Hf₄FeCu₃ in No. 47, (001)-plane biaxial strain: +2.4% / OFR2 / total magnetic moment per atom 0.05 μ_B/atom
Co4Pd4PtRu4 in I4/m / PET-OMat-S (machine-learned potential) / second-order elastic constant C44 134.3 GPa / Hill-averaged Poisson ratio 0.286 / polycrystalline P-wave velocity 5.120 km/s / transverse sound velocity v_t of the polycrystalline aggregate 2.805 km/s / elastic-constant Debye temperature T_D 389.7 K
Ti₃NbCu₂ in No. 123 / OFR2 / DOS near E_F (about ±0.2 eV) 1.522 states/eV per atom
Rb₅RhSeO₂ in No. 123 / r²SCAN+SOC / largest atomic spin magnetic moment 1.396 μB / highest atom-resolved orbital moment m_L in absolute value 0.020 μB
In₃Al₃P₄As₂ in No. 156 / DD-r²SCANH / theoretical energy gap 1.86 eV
Sr4As2ClBr in P1 / PBEsol (remark: doubtful: it relaxed to a cell whose proportions differ from the given one's by over 8%) / m_h* (harmonic average over directions) 0.549 m0 / ΔE relative to the P2/m configuration -0.530 meV atom⁻¹
MgMn₂Sn₂O₅ in No. 8 / r2SCAN (remark: not the ground state) / largest atomic spin magnetic moment 4.454 μB
GeBr₃ in No. 148 / HSE06+D3 / density 3.347 g/cm³ / mean nearest-neighbour distance 2.286 Å / lattice parameter a 6.888 Å / c 22.63 Å / average Ge-site bond length (4 nearest neighbors) 2.327 Å
VSi₃C₄ in No. 160, using the NbSi₃C₄ cell parameters / PBEsol+DMFT / theoretical energy gap 0.00 eV
Ba₃SnO₅ in No. 215, using the Ba₃GeO₅ cell parameters / OFR2 / electron band mass 0.45 m0
TaCoNiGa in No. 131 / r2SCAN (remark: doubtful: it includes the strain energy of another functional's geometry) / ΔE relative to the F-43m configuration -64.44 meV atom⁻¹
CuCdAlTe3 in Cm / PBEsol / lattice parameter a 14.42 Å / lattice constant b 4.343 Å / c 6.184 Å / density 5.556 g/cm³ / mean nearest-neighbour distance 2.602 Å / conventional unit cell angle β 115.3 °
In4NP2Sb in Pmm2 / PET-MAD-S 1.6 (machine-learned potential) / Hill shear modulus 27.47 GPa / VRH-averaged elastic modulus E 72.84 GPa / Hill-averaged Poisson ratio 0.326 / estimated Vickers hardness (empirical correlation) 4.147 GPa / polycrystalline P-wave velocity 4.388 km/s / transverse sound velocity v_t of the polycrystalline aggregate 2.230 km/s
alpha-AgGaO2 in R-3m, +1.6% uniaxial strain along [0001], other dimensions held / HSE06 / mean nearest-neighbour distance 2.039 Å / d_min(Ag–first shell) 2.129 Å / longest Ag–neighbour distance in the first coordination sphere 2.129 Å
Ga₄BP₅ in No. 160, at p = 9 GPa / r²SCAN+D3(BJ) / m_h* (harmonic average over directions) 0.247 m0
Lu₄CSeS in No. 74 / PBEsol / heat of formation -1.17 eV/atom
CrPd₂Ni in No. 119 / PBEsol+DMFT / maximum dynamically screened moment of a d shell in the paramagnetic state 3.973 μB / largest instantaneous d-shell magnetic moment 4.122 μB
Co₃Ni₂Cu₂ in No. 160, at p = 9 GPa / PBEsol / total magnetic moment per atom 0.82 μ_B/atom
Cs₄Sr₂Cl₄IBr₃ in No. 38 / PBEsol / lowest optical phonon frequency at Γ (imaginary shown as negative) -25.89 cm-1 / strong-absorption edge at α = 10 × 10⁴ cm⁻¹ 5.259 eV / real refractive index (193 nm) 2.133
MnFe₆ in No. 12 / N12 (remark: not the ground state; doubtful: it includes the strain energy of another functional's geometry) / heat of formation 0.08 eV/atom
BaSi₄O₉ in No. 5 / PBEsol / K_0 150 GPa
Hf₃TaSe₈ in No. 164 / MS-B86bl (remark: doubtful: it includes the strain energy of another functional's geometry) / heat of formation -1.13 eV/atom
LaFeO₃ in No. 99 / rev-vdW-DF2 / mean atomic volume 12.2 A^3/atom [observed: LaFeO3 (Pnma): volume 12.10 Å³/atom (50 K, diffraction)]
wurtzite AlAs in P63mc, +1% uniaxial strain along [0001] / rVV10 / electron band mass 0.09 m0 [observed: unstrained AlAs (F-43m): electron mass 0.71 m_e (low temperature)]
UNiBi₂ in No. 129 / r2SCAN (remark: not the ground state) / DOS near E_F (about ±0.2 eV) 0.686 states/eV per atom / spin polarization near E_F 34.47 % / largest atomic spin magnetic moment 2.532 μB
C14H6Br2O2 in P-1, at 4 GPa / r²SCAN+D3(BJ) / mean atomic volume 9.8 A^3/atom [observed: C14H6Br2O2 (P-1) at ambient pressure: volume 11.91 Å³/atom (100 K, diffraction)]
Sn₂Ge₃Se₂Te₃ in No. 44 / r2SCAN (remark: doubtful: the gap is so narrow that the bands may be crossed or inverted) / theoretical minimum vertical band gap 0.148 eV
Fe₃Pt₂PdNi₆ in No. 25, at p = 2.5 GPa / r²SCAN-L / total magnetic moment per atom 1.18 μ_B/atom
Cd2Zn2SeTe3 in Pmm2 / PET-OMat-S+D3(BJ) (machine-learned potential) / transverse sound velocity v_t of the polycrystalline aggregate 1.745 km/s / elastic-constant Debye temperature T_D 188.0 K
Ba₆Pd₅O₁₅ in No. 155 / SevenNet-0 (machine-learned potential) / mean atomic volume 16.2 A^3/atom
Cu₂ZnSiSSe₃ in No. 8 / PBEsol (remark: without LO-TO splitting) / highest phonon wavenumber at q = 0 (without LO–TO splitting) 449 cm-1
MnNiTe in No. 160 / SevenNet-0 (machine-learned potential) / mean atomic volume 17.5 A^3/atom